Simulation summary

GGA-PBEsol predicts that WPd6Ga [P4/mmm] (+1% biaxial strain in the (100) plane) has a density of states within about 0.2 eV of the Fermi level of 0.693 states/eV per atom, an energy relative to the unstrained cell of 2.236 meV/atom and a mean in-plane stress, positive in tension of 2.603 GPa.
GGA-PBEsol gives the Co-Ni-Al compound Co₂Ni₃Al₃ [No. 38] (at 2.5 GPa) a density of states within about 0.2 eV of the Fermi level of 0.680 states/eV per atom, a spin polarisation near the Fermi level of -51.78 % and a largest spin moment on one atom of 0.727 μB.
GGA-PBEsol predicts that Cu₂MnGeS₄ [No. 121] (-1% biaxial strain in the (001) plane) has a density of states within about 0.2 eV of the Fermi level of 0.126 states/eV per atom, a spin polarisation near the Fermi level of 17.41 %, a largest spin moment on one atom of 3.927 μB, an energy relative to the unstrained cell of 1.171 meV/atom and a mean in-plane stress, positive in tension of -0.931 GPa. Experiment gives unstrained Cu2MnGeS4 (Pmn21) an ordered moment of 4.3 μB (for Mn, neutron diffraction).
HSE gives the Nb-W compound Nb₃W₅ [No. 229] (-3.6% biaxial strain in the (001) plane, other dimensions held) a density of states within about 0.2 eV of the Fermi level of 0.358 states/eV per atom, an energy relative to the unstrained cell of 90.15 meV/atom and a mean in-plane stress, positive in tension of -27.06 GPa.
r2SCAN+SOC predicts that the Pt-Ni-Pb compound Pt₂Ni₃Pb₄ [No. 156] (at 9 GPa) has a density of states within about 0.2 eV of the Fermi level of 0.463 states/eV per atom.
r²SCAN predicts that γ-Cu₃Sn [No. 225] has a density of states within about 0.2 eV of the Fermi level of 0.203 states/eV per atom and a mean Fermi velocity of 12.90 10⁵ m/s.
SOGGA predicts that VPd5 [Cmmm] (-1.6% biaxial strain in the (100) plane) has a density of states within about 0.2 eV of the Fermi level of 1.000 states/eV per atom, a spin polarisation near the Fermi level of 14.88 %, a largest spin moment on one atom of 0.307 μB, an energy relative to the unstrained cell of 5.805 meV/atom and a mean in-plane stress, positive in tension of -4.286 GPa.
DFT-LDA gives A15 Cr₃Ge (+0.5% uniaxial strain along [111]) a density of states within about 0.2 eV of the Fermi level of 0.753 states/eV per atom.